Simulation summary

Mg$_3$Ag$_2$Al (space group P4/mmm) by DFT (r2SCAN) (remark: metallic, and in good metals electrons carry most of the heat) => K/G 2.76, longitudinal sound velocity v$_L$ 4.50 km s⁻¹, speed of sound (transverse waves) 2.22 km s⁻¹, mean sound velocity v$_m$ 2.50 km s⁻¹, Θ$_D$ 282 K, minimum lattice thermal conductivity 0.72 W/mK
Ca6Pd2Si (space group P-62m) by DFT (r2SCAN) (remark: metallic, and in good metals electrons carry most of the heat) => K/G 2.62, longitudinal sound velocity v$_L$ 4.33 km s⁻¹, speed of sound (transverse waves) 2.18 km s⁻¹, mean sound velocity v$_m$ 2.44 km s⁻¹, Θ$_D$ 241 K, minimum lattice thermal conductivity 0.53 W/mK
C$_{12}$H$_{16}$K$_2$N$_{12}$O$_{16}$Zn (space group C2/m) by r²SCAN+rVV10 => K/G 2.86, longitudinal sound velocity v$_L$ 4.74 km s⁻¹, speed of sound (transverse waves) 2.32 km s⁻¹, mean sound velocity v$_m$ 2.60 km s⁻¹, Θ$_D$ 367 K, minimum lattice thermal conductivity 1.2 W/mK
C$_{20}$H$_{24}$N$_2$ (space group P$\bar{1}$) by r²SCAN+rVV10 => K/G 2.47, longitudinal sound velocity v$_L$ 3.65 km s⁻¹, speed of sound (transverse waves) 1.87 km s⁻¹, mean sound velocity v$_m$ 2.10 km s⁻¹, Θ$_D$ 303 K, minimum lattice thermal conductivity 0.97 W/mK
boron subarsenide (B$_6$As) by DFT (r2SCAN) => K/G 1.04, longitudinal sound velocity v$_L$ 11.0 km s⁻¹, speed of sound (transverse waves) 7.15 km s⁻¹, mean sound velocity v$_m$ 7.84 km s⁻¹, Θ$_D$ 1113 K, minimum lattice thermal conductivity 3.2 W/mK [observed: Debye temperature = 940 K (boron carbide type, rhombohedral, from elastic constants, from sound velocities)]
ThCr2Si2-type LaPd$_2$As$_2$ by DFT (r2SCAN) (remark: metallic, and in good metals electrons carry most of the heat) => K/G 2.75, longitudinal sound velocity v$_L$ 4.43 km s⁻¹, speed of sound (transverse waves) 2.19 km s⁻¹, mean sound velocity v$_m$ 2.46 km s⁻¹, Θ$_D$ 272 K, minimum lattice thermal conductivity 0.68 W/mK [observed: Debye temperature = 261 K (ThCr2Si2 type, collapsed tetragonal, calorimetric)]
KPrGeSe4 (space group P21) by r²SCAN+rVV10 => K/G 1.72, longitudinal sound velocity v$_L$ 3.05 km s⁻¹, speed of sound (transverse waves) 1.74 km s⁻¹, mean sound velocity v$_m$ 1.94 km s⁻¹, Θ$_D$ 187 K, minimum lattice thermal conductivity 0.38 W/mK
Mg$_8$Rh$_2$Ag (space group C2/m) by DFT (r2SCAN) (remark: metallic, and in good metals electrons carry most of the heat) => K/G 2.46, longitudinal sound velocity v$_L$ 4.74 km s⁻¹, speed of sound (transverse waves) 2.43 km s⁻¹, mean sound velocity v$_m$ 2.73 km s⁻¹, Θ$_D$ 308 K, minimum lattice thermal conductivity 0.77 W/mK
BaMg2V2O8 (space group I41/acd) by DFT (r2SCAN) => K/G 1.73, longitudinal sound velocity v$_L$ 6.23 km s⁻¹, speed of sound (transverse waves) 3.56 km s⁻¹, mean sound velocity v$_m$ 3.95 km s⁻¹, Θ$_D$ 507 K, minimum lattice thermal conductivity 1.4 W/mK
NbMo2Cr (space group F-43m) by DFT (r2SCAN) (remark: metallic, and in good metals electrons carry most of the heat) => K/G 2.40, longitudinal sound velocity v$_L$ 6.08 km s⁻¹, speed of sound (transverse waves) 3.15 km s⁻¹, mean sound velocity v$_m$ 3.53 km s⁻¹, Θ$_D$ 423 K, minimum lattice thermal conductivity 1.1 W/mK
HfO$_2$ (space group Pbca) by DFT (r2SCAN) => K/G 2.10, longitudinal sound velocity v$_L$ 6.03 km s⁻¹, speed of sound (transverse waves) 3.26 km s⁻¹, mean sound velocity v$_m$ 3.63 km s⁻¹, Θ$_D$ 479 K, minimum lattice thermal conductivity 1.4 W/mK [observed: HfO2 (P21/c): Debye temperature = 484 K (polycrystal, from elastic constants, from sonic-resonance elastic moduli)]
AuCrGeSe$_3$ (space group Cmcm) by DFT (r2SCAN) => K/G 1.82, longitudinal sound velocity v$_L$ 3.71 km s⁻¹, speed of sound (transverse waves) 2.09 km s⁻¹, mean sound velocity v$_m$ 2.33 km s⁻¹, Θ$_D$ 249 K, minimum lattice thermal conductivity 0.57 W/mK
Sr$_3$Pd$_2$Cu$_2$Ge$_4$ (space group Immm) by DFT (r2SCAN) (remark: metallic, and in good metals electrons carry most of the heat) => K/G 2.08, longitudinal sound velocity v$_L$ 4.30 km s⁻¹, speed of sound (transverse waves) 2.33 km s⁻¹, mean sound velocity v$_m$ 2.60 km s⁻¹, Θ$_D$ 278 K, minimum lattice thermal conductivity 0.64 W/mK
CaLa$_2$NbO$_6$ (space group R$\bar{3}$) by DFT (r2SCAN) => K/G 1.98, longitudinal sound velocity v$_L$ 5.77 km s⁻¹, speed of sound (transverse waves) 3.17 km s⁻¹, mean sound velocity v$_m$ 3.53 km s⁻¹, Θ$_D$ 434 K, minimum lattice thermal conductivity 1.1 W/mK
Ca$_2$RhAu (space group P4/mmm) by DFT (r2SCAN) (remark: metallic, and in good metals electrons carry most of the heat) => K/G 2.17, longitudinal sound velocity v$_L$ 3.75 km s⁻¹, speed of sound (transverse waves) 2.01 km s⁻¹, mean sound velocity v$_m$ 2.24 km s⁻¹, Θ$_D$ 240 K, minimum lattice thermal conductivity 0.56 W/mK
CaLa$_2$O$_4$ (space group Fd$\bar{3}$m) by DFT (r2SCAN) => K/G 2.59, longitudinal sound velocity v$_L$ 5.46 km s⁻¹, speed of sound (transverse waves) 2.76 km s⁻¹, mean sound velocity v$_m$ 3.09 km s⁻¹, Θ$_D$ 347 K, minimum lattice thermal conductivity 0.87 W/mK
Li$_2$CdSiO$_4$ (space group Pmn2$_1$) by DFT (r2SCAN) => K/G 2.10, longitudinal sound velocity v$_L$ 5.95 km s⁻¹, speed of sound (transverse waves) 3.21 km s⁻¹, mean sound velocity v$_m$ 3.58 km s⁻¹, Θ$_D$ 481 K, minimum lattice thermal conductivity 1.4 W/mK
Zn(IO$_3$)$_2$·2H$_2$O (space group P$\bar{1}$) by r²SCAN+rVV10 => K/G 1.65, longitudinal sound velocity v$_L$ 3.87 km s⁻¹, speed of sound (transverse waves) 2.24 km s⁻¹, mean sound velocity v$_m$ 2.49 km s⁻¹, Θ$_D$ 331 K, minimum lattice thermal conductivity 0.93 W/mK
Mg$_2$NiF$_6$ (space group P4$_2$/mnm) by r²SCAN+U => K/G 2.18, longitudinal sound velocity v$_L$ 6.93 km s⁻¹, speed of sound (transverse waves) 3.70 km s⁻¹, mean sound velocity v$_m$ 4.13 km s⁻¹, Θ$_D$ 554 K, minimum lattice thermal conductivity 1.6 W/mK
Cd$_4$Al$_6$O$_{12}$Se (space group I$\bar{4}$3m) by DFT (r2SCAN) => K/G 3.16, longitudinal sound velocity v$_L$ 6.07 km s⁻¹, speed of sound (transverse waves) 2.86 km s⁻¹, mean sound velocity v$_m$ 3.22 km s⁻¹, Θ$_D$ 386 K, minimum lattice thermal conductivity 1.1 W/mK
Sc4CoCu2Ga (space group R-3m) by DFT (r2SCAN) (remark: metallic, and in good metals electrons carry most of the heat) => K/G 1.87, longitudinal sound velocity v$_L$ 5.38 km s⁻¹, speed of sound (transverse waves) 3.01 km s⁻¹, mean sound velocity v$_m$ 3.35 km s⁻¹, Θ$_D$ 387 K, minimum lattice thermal conductivity 0.96 W/mK
SrLa$_3$Zn$_2$ (space group P4/mmm) by DFT (r2SCAN) (remark: metallic, and in good metals electrons carry most of the heat) => K/G 1.75, longitudinal sound velocity v$_L$ 3.15 km s⁻¹, speed of sound (transverse waves) 1.79 km s⁻¹, mean sound velocity v$_m$ 1.99 km s⁻¹, Θ$_D$ 184 K, minimum lattice thermal conductivity 0.36 W/mK
LiSbF6 (space group R-3) by DFT (r2SCAN) => K/G 0.92, longitudinal sound velocity v$_L$ 3.39 km s⁻¹, speed of sound (transverse waves) 2.26 km s⁻¹, mean sound velocity v$_m$ 2.47 km s⁻¹, Θ$_D$ 315 K, minimum lattice thermal conductivity 0.81 W/mK
MgCuGa2 (space group Cmcm) by DFT (r2SCAN) (remark: metallic, and in good metals electrons carry most of the heat) => K/G 1.86, longitudinal sound velocity v$_L$ 4.95 km s⁻¹, speed of sound (transverse waves) 2.77 km s⁻¹, mean sound velocity v$_m$ 3.08 km s⁻¹, Θ$_D$ 365 K, minimum lattice thermal conductivity 0.92 W/mK